Computed values

formula; symmetry; case; method; remark; volume [Å³ per atom]; experimental value
WMo2ReS8; Pmm2; +1.5% uniaxial strain along [001]; PBE+D3(BJ); -; 17; -
rhombohedral AuSbAsI; #160; -; PET-MAD-S 1.6 (machine-learned potential); -; 29; -
orthorhombic Cu2NiSn; #38; uniaxial [100] strain of +2.25%; PET-OMAD-S (machine-learned potential); -; 13; unstrained Cu2NiSn (Fm-3m): volume 13.26 Å³/atom (diffraction)
CdZnSSe; P3m1; +0.75% biaxial strain in the (0001) plane; PET-MAD-S 1.6 (machine-learned potential); -; 24; -
trigonal Ca2TiNbSe6; #164; -; DFT-PBEsol; -; 23; -
tetragonal tungstia; #129; -; DFT (LDA); -; 14; volume 13.83 Å³/atom (diffraction)
monoclinic VSnAs2Cl2; #10; P = 0.5 GPa; rVV10; -; 23; -
hexagonal Mn3Pd5Ni6As7; #174; -; DFT-PBE; -; 14; -
Ba2TiRuO6; Fm-3m; started as Fm-3m; SevenNet-l3i5 (machine-learned potential); -; 13; -
monoclinic In4GaAlN6; #8; uniaxial [001] strain of +1%; GFN1-xTB (tight binding); -; 16; -
tetragonal GaBP2; #115; Pmm2 ordering, 67% unlike pairs; PET-OMat-S (machine-learned potential); -; 16; -
tetragonal lithium nickel dioxide; #141; -; DFT-PBE; -; 9; -
OsNBr; P-6m2; -; rVV10; -; 15; -
cubic Ba2SrSeO6; #225; -; PET-MAD-S 1.6 (machine-learned potential); -; 15; -
orthorhombic Sn2SiGeO8; #71; (001) in-plane biaxial strain of -0.75%; rigid-ion Morse (force field); -; 10; -
rhombohedral ZrSiC2; #160; -; PET-MAD-S 1.6+D3(BJ) (machine-learned potential); -; 13; -
ScYGaN3; C2/c; -; PET-MAD-S 1.6 (machine-learned potential); -; 12; -
trigonal Ta2Nb4C3; #164; uniaxial [1-100] strain of +1.5%; rev-vdW-DF2; -; 14; -
orthorhombic ordered W0.5Mo0.5N; #25; uniaxial [100] strain of +0.75%; DFT-r2SCAN; -; 10; -
rock-salt ScN; Fm-3m; -; AM05; -; 11; volume 11.39 Å³/atom (diffraction)
rhombohedral NiAgCu4Al2; #160; uniaxial [11-20] strain of +1.6%; DFT-PBE; -; 13; -
monoclinic HfZrTi2S8; #10; -; optB88-vdW; -; 21; -
PtCo3Si4; P4mm; -; PET-OMat-S (machine-learned potential); -; 12; -
Ruddlesden-Popper distrontium titanate; #139; P = 15 GPa; PET-OMAD-S (machine-learned potential); -; 12; Sr2TiO4 (I4/mmm) at ambient pressure: volume 13.58 Å³/atom (diffraction)
rhombohedral HgSiSb2; #160; P = 4.5 GPa; DFT-PBE; -; 30; -
cubic MnZn; #221; -; DFT-PBEsol; not the ground state; 13; volume 14.47 Å³/atom (diffraction)
Au; Fm-3m; -; TPSS; -; 17; volume 16.88 Å³/atom (293 K, diffraction)
Ni4GeSi3; Pm; +2.4% biaxial strain in the (010) plane; DFT-PBE; -; 13; -
orthorhombic Pb3SnTi2O9; #65; P = 4.5 GPa; DFT-PBEsol; -; 12; -
Ba2PbSnO6; P4/mmm; -0.5% uniaxial strain along [110]; DFT-PBEsol; -; 15; -
tetragonal bismuth oxyselenide; #139; -; DFT-PBEsol; -; 18; volume 18.49 Å³/atom (diffraction)
orthorhombic Ag3Cu3Sn2; #38; (001) in-plane biaxial strain of -1.6%; PET-OMat-S (machine-learned potential); -; 17; -